DFT results

rMS-RPBEl predicts that Ni2BiSbO8 in Imm2, No. 44 (remark: doubtful: it includes the strain energy of another functional's geometry) has a formation energy of -0.78 eV atom⁻¹. LDA gives a substitutional phosphorus impurity at the sulfur site (P_S) (site 4 of 4) in TaWV2S8 in P-6m2, No. 187 (substituted fraction x = 1/24) (remark: doubtful: it includes the strain energy of another functional's geometry) a ΔE_sub of 2.07 eV. r2SCAN+SOC gives the (001) pyroxene-type BiGaO3 surface (19.8 Å thick layer) a valence band maximum below the vacuum level of 5.13 eV. r²SCAN predicts that the (11-20) MgPt2Zn2Ga2 surface in R-3m, No. 166 (10.8 Å thick layer) has an average nearest-neighbor distance of 2.540 Å, a film thickness measured between the outermost atomic centers of 9.012 Å and a shortest interatomic distance d_min of 2.431 Å. GGA-PBEsol gives a substitutional niobium impurity at the tantalum site (Nb_Ta) in TaMnRh6 in P4/mmm, No. 123 (substituted fraction x = 1/4) a DOS near EF (about ±0.4 eV) of 0.931 states/eV per atom, a spin polarisation near the Fermi level of 24.74 %, a total spin magnetic moment of the cell of 11.19 Bohr magnetons and a largest atomic spin magnetic moment of 3.156 Bohr magnetons. GGA-PBEsol gives ScHfIrPd in F-43m, No. 216 a formation energy of -0.89 eV atom⁻¹. r2SCAN+SOC predicts that the (110) Ag2In3Sn2 surface in C2/m, No. 12 (8.4 Å thick layer) (remark: doubtful) has a DOS near EF (about ±0.2 eV) of 0.358 states/eV per atom. HSE gives a neutral zinc-site vacancy (V_Zn) in ZrPd6Zn in P4/mmm, No. 123 (32-atom supercell) a DOS near EF (about ±0.4 eV) of 0.443 states/eV per atom. GGA-PBEsol gives the (010) Ta2Se3 surface in P21/m, No. 11 (5.0 Å thick layer) an electron affinity (EA) of 4.30 eV. revPBE0 gives a substitutional indium impurity at the silicon site (In_Si) in andalusite (Al2SiO5) (substituted fraction x = 1/4) a calculated energy separation between the highest filled and lowest empty states of 3.746 eV, a total spin magnetic moment of the cell of 1 Bohr magnetons and a largest atomic spin magnetic moment of 0.500 Bohr magnetons. SG4 predicts that Ba3Ta2TiO9 in P-3m1 has a volume per atom of 13.2 Å3/atom. HISS predicts that the (101) surface of CeCoGeH in P4/nmm (10.4 Å film) has a DOS near EF (about ±0.2 eV) of 0.488 states/eV per atom. GGA-PBEsol gives a neutral silicon-site vacancy (V_Si) (site 5 of 5) in Si5C in Cmc21, No. 36 (60-atom supercell) a DOS near EF (about ±0.4 eV) of 0.105 states/eV per atom. r²SCAN predicts that the (010) BaCuBiSe3 surface in P21/m, No. 11 (6.2 Å thick layer) has a surface energy of 0.54 J m-2. EV93 gives the (110) Zr5Ru surface in P4/mmm, No. 123 (6.9 Å thick layer) an electron work function of 3.34 eV. r2SCAN+SOC gives a substitutional bismuth impurity at the tin site (Bi_Sn) (next to 6 Pd and 3 Pt) in PdPtSn in P-62m, No. 189 (substituted fraction x = 1/9) a DOS near EF (about ±0.4 eV) of 0.244 states/eV per atom. HSE gives a substitutional nickel impurity at the chromium site (Ni_Cr) in TaNb2CrN2 in P4/nmm, No. 129 (substituted fraction x = 1/8) a DOS near EF (about ±0.4 eV) of 0.414 states/eV per atom. MACE-MPA-0 (machine-learned potential) gives a substitutional palladium impurity at the silver site (Pd_Ag) in Sc4AgCu2Ga in R-3m, No. 166 (substituted fraction x = 1/4) a ΔE_sub of -1.35 eV. r²SCAN predicts that a neutral gold-site vacancy (V_Au) in KTlAu2Te2 in P-3m1, No. 164 (24-atom supercell) has a DOS near EF (about ±0.4 eV) of 0.168 states/eV per atom. r²SCAN gives a film, in (110) orientation, of AuAg8 (approximately 12 Å thick, {100} in cubic notation, with cadmium replacing the outermost silver) a DOS near EF (about ±0.2 eV) of 0.290 states/eV per atom. HSE gives a substitutional germanium impurity at the aluminum site (Ge_Al) in In2AlN3 in P63mc, No. 186 (substituted fraction x = 1/8) a calculated maximum gap around the Fermi energy of 1.146 eV and a calculated energy separation between the highest filled and lowest empty states of 0.000 eV. rVV10 predicts that a substitutional copper impurity at the titanium site (Cu_Ti) in TiS2 (titanium disulfide) in P-3m1, No. 164 (substituted fraction x = 1/9) has a cell parameter a of 3.443 Å, a c of 5.650 Å, a mean distance between the dopant and its 6 nearest neighbours of 2.444 Å and an atomic volume change ΔΩ/Ω0 of -1.087 %. TASK gives the (100) surface of BaAuZn2Si in I4mm (8.8 Å film) an electron work function of 3.01 eV. HSE gives F substituting for B (site 2 of 6) in Na3B20 in P2/m (1 in 40) a DOS near EF (about ±0.4 eV) of 0.076 states/eV per atom. GGA-PBEsol gives Ni substituting for Pt in Sr2PtPd3 in R-3m (1 in 4) a ΔE_sub of 1.29 eV. HSE12 predicts that the (110) surface of RhCu in I41/amd (11.7 Å film) (remark: doubtful: it includes the strain energy of another functional's geometry) has a surface energy of 1.96 J m-2. r²SCAN predicts that a substitutional ruthenium impurity at the molybdenum site (Ru_Mo) in MoN (molybdenum mononitride) in P3m1, No. 156 (substituted fraction x = 1/18) has a DOS near EF (about ±0.4 eV) of 0.497 states/eV per atom. rigid-ion Morse (force field) predicts that the (101) rutile tin dioxide surface in P42/mnm, No. 136 (8.0 Å thick layer) has a surface energy of 2.02 J m-2. GGA-PBEsol gives melilite-type Be2Y2SiO7 a calculated energy gap of 5.20 eV. DD-RSH-CAM gives a substitutional iron impurity at the tin site (Fe_Sn) in SrSnO3 (strontium stannate) in Imma, No. 74 (substituted fraction x = 1/6) (remark: doubtful: the run may have ended in a false, metastable or unconverged electronic or spin state) a calculated maximum gap around the Fermi energy of 3.224 eV, a calculated energy separation between the highest filled and lowest empty states of 0.000 eV and a largest atomic spin magnetic moment of 4.229 Bohr magnetons. In experiments on undoped SrSnO3 (Pnma), the optical gap is 4.1 eV (roughly, an indirect gap, at an unstated temperature). r2SCAN+D3(BJ) predicts that TiZrTaSe6 in R3 has a DOS near EF (about ±0.2 eV) of 0.416 states/eV per atom. LDA predicts that the (110) Zr3GaN surface in Cmcm, No. 63 (9.7 Å thick layer) has a DOS near EF (about ±0.2 eV) of 0.889 states/eV per atom.